According to PBEsol, sinoite (disilicon dinitride oxide) (-3% isotropic strain within the (010) plane) has a distance from oxygen to the furthest atom in its first coordination sphere of 1.623 Å and a strain component in the direction normal to (010) of 1.256 %. In the lab, InTe (Fm-3m) shows a volume of 29.22 Å³/atom (diffraction). At the PBE+D3(BJ) level, hexagonal indium(II) telluride (space group No. 194) shows a volume of 30 Å^3/atom. According to PET-OMat-S (machine-learned potential), rhombohedral ordered Sr₀.₅Ca₀.₅ (space group No. 166) has a formation enthalpy of 0.0 eV/atom. At the PBE level, orthorhombic Y₂InN₃ (space group No. 71) shows a volume of 14 Å^3/atom. According to SCAN, hexagonal BaAu₂ (space group No. 191) (remark: doubtful: it includes the strain energy of another functional's geometry) has a formation enthalpy of -0.9 eV/atom. At the PBE+D3(BJ) level, InGaS2 (space group R3m) shows an orientationally averaged effective hole mass (harmonic average) of 0.306 m₀, a Hill-averaged shear modulus GH of 19.49 GPa, a VRH Young's modulus of 48.40 GPa, a second-order elastic constant C11 of 89.31 GPa and a second-order elastic constant C12 of 25.84 GPa. At the CHGNet 0.3.0 (machine-learned potential) level, monoclinic Cu₃In₂AlO₆ (space group No. 12) (uniaxial [100] strain of -1%) shows a volume of 13 Å^3/atom. At the PBE level, trigonal ordered Hf₁.₅Zr₁.₅C₂ (space group No. 156) shows an average DOS within approximately ±0.2 eV of the Fermi level of 0.219 states/eV per atom. As measured, CsCNS (Pnma) has a volume of 26.31 Å³/atom (diffraction). According to PBEsol, CsCNS (space group Pnma) has a volume of 26 Å^3/atom. At the r2SCAN level, CdAl2S4 (space group I-4) (at 4 GPa) (remark: doubtful) shows an orientationally averaged effective hole mass (harmonic average) of 0.575 m₀. According to PET-OMat-S (machine-learned potential), trigonal Ti₂MoN₃ (space group No. 164) has a volume of 10 Å^3/atom. According to CHGNet 0.3.0+D3(BJ) (machine-learned potential), monoclinic ordered Mg₀.₂₅Zn₀.₇₅O (space group No. 8) (+4.5% isotropic strain within the (001) plane) has a strain energy of 19.82 meV per atom and a mean biaxial stress (tension positive) of 5.734 GPa. Experiment gives ZrSSe (P-3m1) a band gap of 1.46 eV (single crystal, n-type, approximate). At the HSE06@PBE level, monoclinic ZrSSe (space group No. 12) (uniaxial [010] strain of +1.5%) shows a computed E_gap of 1.2 eV. At the LDA level, trigonal ordered PtS₀.₇₅Se₁.₂₅ (space group No. 156) (remark: doubtful: it includes the strain energy of another functional's geometry) shows a formation enthalpy of -0.4 eV/atom. At the r2SCAN level, rhombohedral Y₃InN₄ (space group No. 166) (uniaxial [0001] strain of -1.6%) shows a strain energy of 3.521 meV per atom and a uniaxial normal stress (compression negative) of -4.695 GPa. According to PBEsol, rhombohedral CoNiSi₄ (space group No. 166) (uniaxial [11̄00] strain of +1%) has a unit-cell parameter c of 36.99 Å, a D_calc of 5.005 g/cm3, a mean distance to the closest neighbouring atom of 2.281 Å, a minimum distance from Ni to its nearest neighbors of 2.302 Å, a distance from nickel to the furthest atom in its first coordination sphere of 2.391 Å and a mean transverse strain ε_trans of -0.284 %. At the BLYP level, monoclinic cadmium metavanadate (space group No. 12) shows a computed minimum direct band gap of 2.391 eV. At the PBE+D3(BJ) level, trigonal ZrTiBr₃Cl₃ (space group No. 157) (+1% isotropic strain within the (0001) plane) shows a lattice constant a of 6.577 Å, a unit-cell parameter c of 5.958 Å, a D_calc of 3.609 g/cm3, a mean distance to the closest neighbouring atom of 2.511 Å, a minimum distance from Zr to its nearest neighbors of 2.513 Å and a distance from zirconium to the furthest atom in its first coordination sphere of 3.020 Å. At the PBE level, rock-salt potassium fluoride (under 7.5 GPa) (remark: doubtful) shows an orientationally averaged effective hole mass (harmonic average) of 2.313 m₀. At the PET-OMat-S (machine-learned potential) level, trigonal Ta₂Mo₄CN₅ (space group No. 156) shows a compression modulus of 331 GPa. According to revPBE, cubic double perovskite Ba₂CaOsO₆ (under 12 GPa) has a magnetization M of 0.2 μB per atom. At the PBEsol level, PbTiCSn (space group P3m1) (remark: doubtful) shows a ⟨vF⟩ of 2.736 10⁵ m/s. According to PBEsol, SbPbS2 (space group P63/mmc) has a volume of 26 Å^3/atom. As measured, SrSnO3 (Pnma) at ambient pressure has a volume of 13.13 Å³/atom (diffraction). At the rigid-ion Morse (force field) level, orthorhombic strontium tin oxide (space group No. 62) (under 2.5 GPa) shows a volume of 13 Å^3/atom. According to SevenNet-0 (machine-learned potential), orthorhombic La₂ZnGe₃Si₃ (space group No. 38) has a volume of 21 Å^3/atom. According to LDA, a 2D form of HgGaSSe (under an in-plane biaxial strain of -1%) (remark: doubtful) has a work function Φ of 5.9 eV. At the PBEsol level, GeSiN2O (space group P21) (+1.2% biaxial strain in the (001) plane) shows an electron band mass of 0.42 m₀. At the PET-MAD-S 1.6 (machine-learned potential) level, cubic barium boride (space group No. 221) shows a softest optical mode frequency at q = 0 (negative if unstable) of 196.8 1/cm. According to HSE06@PBE, calcite CaCO3 (space group R-3c) (+1.6% biaxial strain in the (0001) plane) has a computed minimum direct band gap of 7.427 eV. At the PBEsol level, tetragonal sulfur(IV) oxide (space group No. 92) (remark: doubtful) shows a unit-cell parameter c of 7.185 Å and an average of the 4 shortest interatomic distances from the S site of 2.056 Å. At the LDA level, trigonal Si₂CGe (space group No. 156) shows a volume of 15 Å^3/atom. According to MACE-MPA-0 (machine-learned potential), rhombohedral Bi₂FeGaO₆ (space group No. 146) has a Hill-averaged shear modulus GH of 43.75 GPa, a VRH Young's modulus of 114.2 GPa, a second-order elastic constant C11 of 211.3 GPa, a second-order elastic constant C12 of 108.8 GPa, a second-order elastic constant C13 of 38.23 GPa and a second-order elastic constant C33 of 134.3 GPa.